crystal	space group	observed	theory	mean atomic volume [Å³/atom]
tetragonal TlSe	I4/mcm	volume 28.02 Å³/atom (diffraction)	r2SCAN+rVV10	28.3
Y5Pt4	Pnma	-	r2SCAN	23.1
KLaGeS4	P21	-	r2SCAN	27.1
SbSCl	Pnma	-	r2SCAN+rVV10	25.3